monoclinic Ba₃Sr₂Ti₅O₁₅ (barium strontium titanium oxide) in C2/m | r2SCAN0 | electronic contribution to the dielectric constant: 5.01
perovskite gadolinium scandate | r2SCAN+D4 (remark: in its own antiferromagnetic order) | net magnetization: 0.0 μB/atom
cubic Y2O3 in Ia-3 | PBE+D3 | longitudinal sound velocity: 6.71 km/s | transverse sound speed c_T: 3.53 km/s | Debye temperature (Θ_D): 477 K [lab value: longitudinal speed of sound 6.66 km/s (cubic, polycrystal, 298 K, resonance), transverse speed of sound 3.712 km/s (polycrystal, 99.7% dense, ultrasonic), Debye temperature 487.1 K (cubic, polycrystal, 298 K, from elastic constants, resonance)]
β-sodium ferrite | B3LYP | mean atomic volume: 14 Å³ per atom [lab value: volume 13.60 Å³/atom (diffraction)]
zircon-type holmium orthophosphate | revPBE | orientation-averaged shear modulus G: 59.5 GPa | orientation-averaged Young's modulus: 154 GPa | Poisson's ratio (polycrystalline average): 0.294 | second-order elastic constant C11: 220 GPa | second-order elastic constant C12: 24.4 GPa | second-order elastic constant C13: 88.0 GPa [lab value: Young's modulus 170 GPa (polycrystal, 98% dense), Poisson's ratio 0.299 (polycrystal, 98% dense)]
monoclinic Tl₂Hg₃Te₄ (thallium mercury telluride) in C2/c | r2SCAN0 | E_form: -0.3 eV per atom
perovskite rubidium cobalt fluoride | r2SCAN+U (remark: without LO-TO splitting) | top zone-centre optical mode: 391 cm-1 [lab value: highest zone-centre phonon 372.6 cm⁻¹ (infrared reflectivity fit)]
cubic zinc cobaltite (ZnCo₂O₄) in Fd3̄m | r2SCAN+D4 (remark: without LO-TO splitting) | top zone-centre optical mode: 730 cm-1 [lab value: ZnCo2O4 (Fd-3m): highest zone-centre phonon 717.8 cm⁻¹ (film, resonance Raman)]
FeOCl in Pmmn | optB86b-vdW | orientation-averaged shear modulus G: 25.4 GPa | orientation-averaged Young's modulus: 63.3 GPa | Poisson's ratio (polycrystalline average): 0.243 | second-order elastic constant C11: 129 GPa | second-order elastic constant C12: 53.0 GPa | second-order elastic constant C13: 16.1 GPa
monoclinic zinc tungstate | HSEsol | Debye temperature (Θ_D): 411 K
LiBa4Ga5Se12 in P-421c | revPBE | E_form: -1.2 eV per atom
orthorhombic barium titanium germanate (Ba₂TiGe₂O₈) in Cmm2 | revPBE+D3 (remark: of the electrons alone, at long wavelengths) | refractive index (RI): 1.86 | refractive index anisotropy (Δn): 0.0472
CsTmCdTe3 in Cmcm | PBE+D3 | mean atomic volume: 36 Å³ per atom [lab value: volume 36.54 Å³/atom (293 K, diffraction)]
CdCl2-type nickel diiodide | revPBE (remark: it relaxed far from the starting structure) | lattice parameter a: 4.017 Å | length of lattice vector c: 28.207 Å [lab value: a = 3.927 Å (CdCl2 type)]
Cs2CdGe3S8 in P212121 | HSEsol | calculated E_g (direct): 3.51 eV [lab value: band gap 3.38 eV (orthorhombic)]
cubic barium tin oxide | r2SCAN+D4 | orientation-averaged shear modulus G: 104 GPa | orientation-averaged Young's modulus: 258 GPa | Poisson's ratio (polycrystalline average): 0.234 | second-order elastic constant C11: 299 GPa | second-order elastic constant C12: 92.6 GPa | second-order elastic constant C13: 92.6 GPa [lab value: shear modulus 99.9 GPa (cubic, ceramic, 298 K, about 95% dense), Young's modulus 244 GPa (powder, ultrasonic pulse-echo), Poisson's ratio 0.22 (cubic, ceramic)]
bixbyite gadolinium(III) oxide | vdW-DF3-opt2 | E_form: -3.7 eV per atom [lab value: formation enthalpy -1819.6 kJ/mol (298.15 K)]
K2FeGe3Se8 in P21, on the r2SCAN+rVV10 structure | DFT-HSE06 | calculated E_g (direct): 2.25 eV [lab value: band gap 1.95 eV (monoclinic)]
Ce7Ni3 in P63mc | DFT (LDA) (remark: it relaxed far from the starting structure) | net magnetization: 0.0 μB/atom
orthorhombic La₄FeSb₂S₁₀ in Pbcm | revPBE | lattice parameter a: 15.278 Å | lattice parameter b: 7.739 Å | length of lattice vector c: 13.371 Å [lab value: a = 15.066, b = 7.59, c = 13.341 Å (293 K, diffraction, on the paper's own axes)]
berthierite (FeSb₂S₄) in Pnma | optB88-vdW | E_form: -0.3 eV per atom [lab value: formation enthalpy -256.2 kJ/mol (298.15 K, critical compilation of equilibrium and calorimetric data)]
orthorhombic YFeO3 in Pnma | PBE0 (remark: the highest of several in any direction) | ω_LO(Γ): 670 cm-1
orthorhombic NaIn(TeO₃)₂ in Pbca | RPBE | mean atomic volume: 17 Å³ per atom [lab value: volume 14.96 Å³/atom (298 K, diffraction)]
γ-cuprous bromide | optB88-vdW | lattice parameter a: 5.709 Å [lab value: a = 5.69 Å (γ, cubic)]